First-principles data

tetragonal cerium magnesium silicide (CeMg2Si2) (P4/mmm) by GGA-PBE → volume 20.8 Å³ per atom [expt.: volume 20.83 Å³/atom (diffraction)]
triclinic copper molybdenum oxide (Cu3MoO6) (P-1) by r²SCAN → volume 11.7 Å³ per atom
rhombohedral plutonium hafnium carbide (Pu3Hf6C5) (R-3m) by GGA-PBE → volume 15.9 Å³ per atom
rhombohedral Ba2OS (R-3m) by r2SCAN+rVV10 → volume 26.2 Å³ per atom
V2O5 (Fdd2) by r²SCAN → volume 18.2 Å³ per atom [expt.: V2O5 (Pmmn): volume 12.91 Å³/atom (diffraction)]
Na3CrF6 (R3) by r2SCAN+U → volume 12.6 Å³ per atom [expt.: Na3CrF6 (P21/c): volume 12.39 Å³/atom (diffraction)]
tetragonal intermetallic Mn2Rh (I4/mmm) by r²SCAN → volume 14.2 Å³ per atom
orthorhombic cesium nickel sulfide (Cs2Ni3S4) (Fmmm) by GGA-PBE → volume 25.8 Å³ per atom